{"compound": "Lu2(CN2)3 (lutetium carbodiimide)", "space_group": "R-3c, No. 167", "method": "HSE", "lattice thermal conductivity κ_a at 300 K (Boltzmann transport, HSE06 hybrid functional) [W/(m K)]": 3.34, "b-axis lattice thermal conductivity at 300 K (HSE06, phonon BTE) [W/(m K)]": 3.34, "HSE06 lattice thermal conductivity κ_lat in the c direction at 300 K from the phonon Boltzmann equation [W/(m K)]": 5.53, "phonon mean-free-path at a normalised accumulated thermal conductivity of 0.5 at 300 K (Peierls–Boltzmann equation, HSE06) [nm]": 28.3, "average isotopically pure lattice thermal conductivity at 300 K (BTE, HSE06) [W/(m K)]": 4.07, "HSE06-BTE ratio of four-phonon to total scattering for heat-conducting modes at T = 300 K [%]": 35.3}
{"compound": "Hf2Al4C5 (hafnium aluminum carbide)", "space_group": "R-3m, No. 166", "method": "r²SCAN, from the Fermi surface", "mean plasma frequency [eV]": 2.34}
{"compound": "Sc2V3O8 (scandium vanadium oxide)", "space_group": "Cmc21, No. 36", "method": "r²SCAN", "G-modulus [GPa]": 56, "Young's modulus (Y) [GPa]": 153}
{"compound": "intermetallic CaPtZn2", "space_group": "Pnma, No. 62", "method": "r²SCAN", "atomic volume [A^3/atom]": 19}
{"compound": "Cs2Te3 (cesium telluride)", "space_group": "Cmc21, No. 36", "method": "r²SCAN", "high-frequency dielectric constant ε_∞": 7.49}
{"compound": "Ta2Nb2C3 (tantalum niobium carbide)", "space_group": "R-3m, No. 166", "method": "r²SCAN", "atomic volume [A^3/atom]": 12}
{"compound": "NaAsS2", "space_group": "P21/c, No. 14", "method": "r²SCAN+rVV10", "ΔE_f [eV per atom]": -0.7}
{"compound": "θ-triiron carbide (111) surface", "method": "r²SCAN", "surface energy per unit area [J m-2]": 2.2}
{"compound": "Ca2FePdO6 (calcium iron palladium oxide)", "space_group": "P21/c, No. 14", "system": "element: Fe", "method": "r²SCAN, contact part", "Fe contact hyperfine field B_c [T]": 18.2}
{"compound": "CuMgInTe3 (copper magnesium indium telluride)", "space_group": "C2221, No. 20", "system": "temperature: 300", "method": "Boltzmann equation in PET-MAD, on a structure that the potential relaxed and DFT didn't", "average κ_L at 300 K (MLIP, BTE) [W/(m K)]": 7.89, "largest principal value of the lattice thermal conductivity tensor at 300 K (machine learning interatomic potential, phonon BTE) [W/(m K)]": 8.78, "κ_L along the lowest-κ direction at 300 K (MLIP, BTE) [W/(m K)]": 6.29, "lattice thermal conductivity anisotropy ratio κ_max/κ_min at 300 K (BTE, machine-learned potential)": 1.40, "average isotopically pure lattice thermal conductivity at 300 K (BTE, machine-learning potential) [W/(m K)]": 8.06, "average phonon linewidth as a percentage of frequency at 300 K from a BTE calculation with a machine learning potential (MLP) [%]": 1.34}
{"compound": "Y2HfO5 (yttrium hafnium oxide)", "space_group": "Cmcm, No. 63", "method": "r²SCAN", "bulk modulus K [GPa]": 153}
{"compound": "Ti3WC4 (titanium tungsten carbide)", "space_group": "R-3m, No. 166", "method": "r²SCAN", "bulk modulus K [GPa]": 293}
{"compound": "SrSmAl3O7", "space_group": "Cmm2", "method": "HSE", "remark": "4f levels left out", "calculated smallest valence-to-conduction band separation at the same k-point [eV]": 6.20}
{"compound": "gamma-magnesium orthogermanate", "method": "r²SCAN0", "remark": "without LO-TO splitting", "ω_max(Γ) [cm^-1]": 811, "experiment": "highest zone-centre phonon = 777 cm⁻¹ (powder, Raman)"}
{"compound": "NiCr2S4 (nickel chromium sulfide)", "space_group": "C2/m, No. 12", "method": "r²SCAN", "atomic volume [A^3/atom]": 16}
{"compound": "intermetallic V6MoMn", "space_group": "R-3m, No. 166", "method": "r²SCAN", "largest atomic magnetic moment [Bohr magnetons]": 2.39, "net magnetization [T]": 0.00, "absolute DOS spin polarization at E_F [%]": 6}
{"compound": "MnZr2O6", "space_group": "C2/m", "method": "r²SCAN+U", "calculated smallest valence-to-conduction band separation at the same k-point [eV]": 1.31, "calculated electronic band gap E_g with SOC included [eV]": 1.16}
{"compound": "Sr2Si3 (strontium silicide)", "space_group": "Cmcm, No. 63", "system": "(010) surface plane", "method": "r²SCAN", "surface energy per unit area [J m-2]": 0.5}
{"compound": "intermetallic BaPd2Cd", "space_group": "Pmmn, No. 59", "method": "r²SCAN+rVV10", "ΔE_f [eV per atom]": -0.5}
{"compound": "Sc6GeSe5", "space_group": "C2/m, No. 12", "method": "r²SCAN", "net magnetization [μ_B/atom]": 0.0}
{"compound": "Tl2CeSe3", "space_group": "P21/m", "system": "(101) surface", "method": "r²SCAN+rVV10", "remark": "perhaps lowered by a distortion", "surface energy per unit area [J m-2]": 0.4}
{"compound": "Zn2GeSiP4", "space_group": "I-4", "method": "HSE", "calculated smallest valence-to-conduction band separation at the same k-point [eV]": 2.07, "calculated electronic band gap E_g with SOC included [eV]": 1.87}
{"compound": "intermetallic La2Cu15Al2", "space_group": "R-3m, No. 166", "method": "isotropic Eliashberg theory in r²SCAN", "isotropic Eliashberg T_c [K]": 0.7}
{"compound": "intermetallic BaAu3Bi3", "space_group": "P63/m, No. 176", "method": "Meep, on r²SCAN+rVV10", "wire-grid polarizer extinction ratio at 248 nm [dB]": 21.1, "wire-grid polarizer transmittance at 248 nm [%]": 44}
{"compound": "Ho6ZnSe4", "space_group": "Cmcm", "method": "Meep, on r²SCAN", "wire-grid polarizer extinction ratio at 365 nm [dB]": 12.7, "wire-grid polarizer transmittance at 365 nm [%]": 64}
{"compound": "PbTi(BO3)2", "space_group": "R-3, No. 148", "method": "HSE", "atomic volume [A^3/atom]": 11}
{"compound": "Pb4TiO6 (lead titanium oxide)", "space_group": "Cc, No. 9", "method": "r²SCAN", "atomic volume [A^3/atom]": 19}
{"compound": "MgAl2Te4 (magnesium aluminum telluride)", "space_group": "I-4, No. 82", "method": "r²SCAN", "r2SCAN high-frequency relative permittivity": 6.23}
{"compound": "HfZr2C2", "space_group": "C2/c", "system": "(11-1) surface", "method": "r²SCAN", "surface energy per unit area [J m-2]": 2.1}
{"compound": "Sc2NiSi", "space_group": "Amm2", "method": "r²SCAN+rVV10", "atomic volume [A^3/atom]": 17}
{"compound": "GdIrSi3", "space_group": "I4mm", "system": "(110) surface", "method": "r²SCAN", "surface energy per unit area [J m-2]": 1.5}
{"compound": "Cu2ZnGeTeS3 (011) surface", "space_group": "P1, No. 1", "method": "r²SCAN+rVV10", "surface energy per unit area [J m-2]": 0.6}